First-principles data

[r2SCAN+D3(BJ)] rhombohedral Sb₄S₃ (R-3m), -1.5% (0001) biaxial strain, out-of-plane dimension fixed: density of states within about 0.4 eV of the Fermi energy = 0.104 states/eV per atom, strain energy Es = 5.052 meV atom⁻¹, average in-plane stress (tensile positive) = -2.085 GPa
[DFT (PBEsol)] monoclinic InAg₆Ni₃Sb (Cm), +1% axial strain along [010] at fixed cross-section: density of states within about 0.4 eV of the Fermi energy = 0.533 states/eV per atom, strain energy Es = 0.748 meV atom⁻¹, σ (uniaxial, tension positive) = 1.414 GPa
[PBEsol+SOC] tetragonal Au₂USi₂ (I4/mmm): density of states within about 0.4 eV of the Fermi energy = 1.285 states/eV per atom, largest local magnetic moment (spin contribution) = 1.970 μB, largest orbital moment magnitude on any atom = 2.636 μB; vs measured: ordered moment = 0.9 μB (for U, give or take 0.1, in an up-up-down pattern of equal moments, at 2 K, by neutron diffraction and magnetisation, on a single crystal)
[DFT (PBEsol)] Fe4Ir8In3Ga (Pm-3m), on the lattice of Fe4Co8In3Ga: density of states within about 0.4 eV of the Fermi energy = 0.765 states/eV per atom, spin polarization near the Fermi level = -60.39 %, largest local magnetic moment (spin contribution) = 2.973 μB
[r2SCAN+rVV10] cubic Sn₄Pt₃Ni₅Zr₄ (P-43m): density of states within about 0.4 eV of the Fermi energy = 0.547 states/eV per atom
[DFT-LDA] Ba2Ir2Al7Cd (P2/m): density of states within about 0.4 eV of the Fermi energy = 0.433 states/eV per atom
[HSE12s] orthorhombic Al₆Mn₅ (Immm) (remark: doubtful: it relaxed to a cell whose proportions differ from the given one's by over 8%): density of states within about 0.4 eV of the Fermi energy = 0.309 states/eV per atom, spin polarization near the Fermi level = -31.42 %, largest local magnetic moment (spin contribution) = 4.235 μB
[r2SCAN meta-GGA] rhombohedral AgCr₆Se₈ (R-3): density of states within about 0.4 eV of the Fermi energy = 0.566 states/eV per atom
[HSE06 hybrid DFT] orthorhombic Bi₂Zr₃Sb (Cmcm): density of states within about 0.4 eV of the Fermi energy = 0.450 states/eV per atom
[LAK] monoclinic VTaSi₆C₈ (Pm), +3% axial strain along [100] at fixed cross-section: density of states within about 0.4 eV of the Fermi energy = 0.148 states/eV per atom, spin polarization near the Fermi level = 39.99 %, largest local magnetic moment (spin contribution) = 1.293 μB
[r2SCAN meta-GGA] Ca3FeRuO8 (R3m), on the lattice of Ba3FeRuO8: density of states within about 0.4 eV of the Fermi energy = 0.210 states/eV per atom, largest local magnetic moment (spin contribution) = 3.332 μB
[rev-vdW-DF2] orthorhombic niobium monocarbide (Immm): density of states within about 0.4 eV of the Fermi energy = 0.367 states/eV per atom
[AM05] cubic GaCoRuTa (P-43m): density of states within about 0.4 eV of the Fermi energy = 0.569 states/eV per atom, spin polarization near the Fermi level = 8.34 %, largest local magnetic moment (spin contribution) = 0.540 μB
[r2SCAN meta-GGA] triclinic NiCoHf₂Si₂Ge₂ (P1), ordered P1 structure with 50% unlike-atom pairs: density of states within about 0.4 eV of the Fermi energy = 0.354 states/eV per atom, energy relative to the Pm ordering with 75% unlike pairs = 2.168 meV atom⁻¹
[GAM] orthorhombic MoNb₂ZrS₈ (Imm2): density of states within about 0.4 eV of the Fermi energy = 0.653 states/eV per atom
[optB88-vdW] orthorhombic AgNi (Pmma), spin-polarized, FM: density of states within about 0.4 eV of the Fermi energy = 1.496 states/eV per atom, spin polarization near the Fermi level = -24.39 %, largest local magnetic moment (spin contribution) = 0.245 μB
[AM05] orthorhombic Al₅N₃PAs (Imm2): density of states within about 0.4 eV of the Fermi energy = 0.057 states/eV per atom
[BEEF-vdW] trigonal Ga₄Ni (P3₁21): density of states within about 0.4 eV of the Fermi energy = 0.365 states/eV per atom
[r2SCAN meta-GGA] trigonal RuCrMo₂N₄ (P-3m1), ordered P-3m1 structure with 18% unlike-atom pairs: density of states within about 0.4 eV of the Fermi energy = 0.676 states/eV per atom
[r2SCAN-L] IrCoCu2Al6 (P3m1): density of states within about 0.4 eV of the Fermi energy = 0.279 states/eV per atom
[AM05] Ni2In (Pnma): density of states within about 0.4 eV of the Fermi energy = 0.808 states/eV per atom
[r2SCAN meta-GGA] monoclinic copper gallium oxide (C2), ordered, space group C2 (remark: doubtful: the average over energy may be far from the value at the Fermi level itself, and can even change the other way): density of states within about 0.4 eV of the Fermi energy = 0.291 states/eV per atom
[r2SCAN meta-GGA] orthorhombic NaInO (Pmmm), P = 2.5 GPa: density of states within about 0.4 eV of the Fermi energy = 0.201 states/eV per atom
[r2SCAN meta-GGA] monoclinic HgSn₂PbTe₄ (P2/m): density of states within about 0.4 eV of the Fermi energy = 0.339 states/eV per atom
[DFT (PBEsol)] tetragonal CoHf₄P (P4/mcc), uniaxial strain ε = -2.25% along [001]: density of states within about 0.4 eV of the Fermi energy = 0.931 states/eV per atom, σ (uniaxial, tension positive) = -4.179 GPa
[MS1] trigonal VMo₃Se₃Te₅ (P3m1), P = 6 GPa: density of states within about 0.4 eV of the Fermi energy = 0.136 states/eV per atom, spin polarization near the Fermi level = -21.11 %, largest local magnetic moment (spin contribution) = 0.966 μB
[optB88-vdW] orthorhombic ordered PtGe₀.₅Sn₀.₅ (Fdd2): density of states within about 0.4 eV of the Fermi energy = 0.410 states/eV per atom
[HSE06 hybrid DFT] FeCoPd4Ni5 (Cm), -3% biaxial strain in the (001) plane: density of states within about 0.4 eV of the Fermi energy = 0.343 states/eV per atom, spin polarization near the Fermi level = -41.70 %, largest local magnetic moment (spin contribution) = 3.496 μB
[r2SCAN meta-GGA] monoclinic MnTi₇B₈ (Cm): density of states within about 0.4 eV of the Fermi energy = 0.399 states/eV per atom
[DFT (PBEsol)] trigonal Al₂BN₂Sb (P3m1): density of states within about 0.4 eV of the Fermi energy = 0.116 states/eV per atom
[r2SCAN meta-GGA] orthorhombic NiVAs (Pnma), uniaxial strain ε = +1% along [100]: density of states within about 0.4 eV of the Fermi energy = 0.631 states/eV per atom, strain energy Es = 0.618 meV atom⁻¹, σ (uniaxial, tension positive) = 1.534 GPa
[DFT (PBEsol)] HfZr2Pd4As4 (Pm), +2.25% uniaxial strain along [001] (remark: doubtful: the average over energy may be far from the value at the Fermi level itself, and can even change the other way): density of states within about 0.4 eV of the Fermi energy = 0.256 states/eV per atom